Task: estimate the r2SCAN+rVV10 result for hexagonal SnNbS2 (space group P6_3/mmc).
Answer: calculated density 5.50 g/cc, formation energy ΔEcp relative to the most competing phases -20 meV per atom, cohesive energy of the solid 5.11 eV atom⁻¹ and DOS at the Fermi level 0.27 per eV per atom
Measurements on SnNbS2 (P63/mmc) find a density of 5.51 g/cm³ (X-ray density, X-ray powder diffraction).

Task: estimate the AMSET without the carriers' screening of phonons (r2SCAN's bands fitted to HSE06's, with spin-orbit coupling) result for orthorhombic MgCd2Sb6 (space group F222) (temperature: 600, bands: hse06, carriers: electrons, doping: 19).
Answer: polar optical phonon (POP) fraction of intrinsic electron scattering at 600 K 94 %, polar optical phonon scattering rate of electrons in the pure crystal at 600 K 34.6 per ps, electrical conductivity σ calculated with AMSET for 10¹⁹ cm⁻³ electron doping at 600 K 424 S/cm and AMSET-predicted Seebeck coefficient α at 600 K for 10¹⁹ cm⁻³ electron doping -133 μV K⁻¹

Task: estimate the HSE06 with spin-orbit coupling where it matters, over all directions result for rhombohedral bismuth scandium oxide (BiScO3) (space group R-3) (carriers: electrons).
Answer: conduction-band effective mass 0.98 m_0

Q: What does r2SCAN meta-GGA give for TbNi4Au (space group F-43m)?
A: The calculated density is 11.82 g/cc, the formation energy ΔEcp relative to the most competing phases is 31 meV per atom and the DOS at the Fermi level is 0.80 per eV per atom.

Task: estimate the r2SCAN meta-GGA result for BaMoO4 (space group I41/amd).
Answer: formation energy from the elements -2.73 eV atom⁻¹
Experiment gives BaMoO4 (I41/a) a formation enthalpy of -368.5 kcal/mol (298 K).

Q: What does r2SCAN meta-GGA give for an orthorhombic KNaMg2H2F4(1 1 0) slab (space group Immm)?
A: The surface formation energy is 0.66 J m-2.

Q: What does r2SCAN+U give for monoclinic Ti5B12O26 (space group C2) (remark: the magnetic order is undecided)?
A: The site magnetic moment (max.) is 0.75 μB, the magnetic polarization J is 0.07 T and the ferromagnetic stabilization energy relative to the lowest competing magnetic order is -4.3 meV per magnetic atom.

Q: What does r2SCAN meta-GGA give for trigonal La3Al2I4 (space group P3m1)?
A: The photon-energy span of the hyperbolic band is 0.06 eV, the metric chroma (C*) is 7, the L* is 56, the colour coordinate a* is 7, the CIELAB yellow-blue coordinate b* is 3 and the plasma energy (minimum over polarisation directions) is 0.04 eV.

Task: estimate the Boltzmann equation in r2SCAN result for tetragonal yttrium vanadate (YVO4) (space group I4_1/amd) (temperature: 300).
Answer: direction-averaged lattice contribution to the thermal conductivity at room temperature from Boltzmann transport theory at the r2SCAN level 9.25 W/(m K), lattice contribution to the thermal conductivity along the least conducting axis at room temperature, calculated by solving the BTE with the r²SCAN functional 8.14 W/(m K), anisotropy factor κ_lat(max)/κ_lat(min) at room temperature from the BTE with the r2SCAN meta-GGA 1.41, mean fractional phonon linewidth at room temperature from r²SCAN Boltzmann transport calculations 1.90 % and Wigner coherence term as a fraction of the total lattice thermal conductivity at room temperature (r2SCAN, Boltzmann transport) 4.90 %
In the lab, YVO4 (I41/amd) shows a thermal conductivity of 9.6 W/(m K) (zircon, single crystal, along a, 300 K, undoped).

Q: What does r2SCAN+U give for Ni7O6(SeO4) (space group R-3m)?
A: The site magnetic moment (max.) is 1.66 μB, the magnetic polarization J is 0.00 T and the ferromagnetic stabilization energy relative to the lowest competing magnetic order is -90 meV per magnetic atom.

Q: What does r2SCAN+U give for monoclinic Ba3Mo2O8 (space group C2/c)?
A: The calculated density is 5.50 g/cc.

Q: What does Boltzmann transport at a constant relaxation time (r2SCAN's bands fitted to HSE06's, with spin-orbit coupling) give for orthorhombic Cs2PtTe2 (space group Immm) (temperature: 600, bands: hse06, doping: 21)?
A: The thermopower at 600 K for hole doping of 10²¹ cm⁻³ within the constant scattering time approximation is 136 μV K⁻¹, the conductivity effective mass m*c at 600 K for a hole concentration of 10²¹ cm⁻³ is 1.27 m_0, the complexity factor Nv*K* for p-type doping of 10²¹ carriers/cm³ at 600 K is 3.0, the peak thermoelectric power factor (PF) for holes at 600 K with a constant relaxation time of 10 fs is 41.1 μW/(cm K²), the (S²σ)_max for hole doping along the highest-PF axis (CRTA, τ = 10 fs, T = 600 K) is 90.6 μW/(cm K²) and the peak σS² along the most favourable axis relative to σS² along the least favourable axis at equal p-type doping (600 K) is 26.6.

Q: What does r2SCAN meta-GGA give for a tetragonal Cs6O(1 0 1) slab (space group I4/mmm) (remark: perhaps lowered by a distortion)?
A: The surface formation energy is 0.06 J m-2.

Task: estimate the r2SCAN meta-GGA result for Y2Sc4SiS5 (space group C2/m).
Answer: calculated density 3.87 g/cc, formation energy ΔEcp relative to the most competing phases 26 meV per atom, cohesive energy of the solid 5.60 eV atom⁻¹ and DOS at the Fermi level 0.43 per eV per atom

Q: What does r2SCAN meta-GGA give for tetragonal Sc2Pd4PbGe (space group P4/mmm)?
A: The G-modulus is 34 GPa and the modulus of elasticity in tension is 93 GPa.

Q: What does r2SCAN meta-GGA give for rhombohedral Fe6CoSn (space group R-3m)?
A: The magnetic moment is 2.24 μ_B/atom.

Q: What does HSE06 hybrid DFT give for cubic CaSe2 (space group Pa-3)?
A: The calculated bandgap is 3.10 eV.

Q: What does TASK give for Sb2OS2 (space group Pnma)?
A: The calculated TASK lowest direct band gap minus fundamental band gap is 0.00 eV.

Task: estimate the r2SCAN meta-GGA result for a rhombohedral Ba3Tb4O9(02-27) slab (space group R32).
Answer: surface formation energy 0.93 J m-2

Task: estimate the r2SCAN meta-GGA result for a rhombohedral Zr6Ti2Re(0001) slab (space group R-3).
Answer: surface formation energy 1.61 J m-2

Task: estimate the HSE06 hybrid DFT result for tetragonal thallous fluoride (TlF) (space group P4/nmm) (carriers: holes).
Answer: HSE06 hole effective mass along the lightest direction 1.59 m_0, largest eigenvalue of the HSE06 hole effective mass tensor 1.84 m_0, hole density-of-states effective mass (HSE06) 5.78 m_0, assured DOS mass md* for holes from HSE06 5.78 m_0, hole Fermi surface complexity factor (HSE06) 6.0 and assured hole complexity factor calculated with the HSE06 hybrid functional 6.0

Task: estimate the Boltzmann equation in PET-MAD, on a structure that the potential relaxed and DFT didn't result for tetragonal lithium calcium orthosilicate (Li2CaSiO4) (space group I-42m) (temperature: 300).
Answer: average κL at room temperature (MLIP, BTE) 7.45 W/(m K), highest principal lattice thermal conductivity at room temperature from the Peierls–Boltzmann equation with a machine-learned force field 8.49 W/(m K), lattice contribution to the thermal conductivity at room temperature, minimized over direction (Boltzmann equation, ML interatomic potential) 5.37 W/(m K), ratio of largest to smallest principal lattice thermal conductivity at room temperature from the phonon Boltzmann equation with a machine-learnt potential 1.58, mean phonon thermal conductivity κph at room temperature for isotopically pure material (Boltzmann transport, machine-learned force field) 7.59 W/(m K) and mean relative phonon linewidth at room temperature (BTE, machine-learning potential) 1.89 %

Q: What does HSEsol give for orthorhombic potassium silyl (KSiH3) (space group Pnma)?
A: The cell volume per atom is 15.3 A^3/atom.
Experimentally, KSiH3 (Pnma) has a volume of 16.26 Å³/atom (diffraction).

Q: What does GW (G0W0@r2SCAN) give for tetragonal Rb4SnO4 (space group I4_1/acd)?
A: The calculated bandgap is 4.60 eV.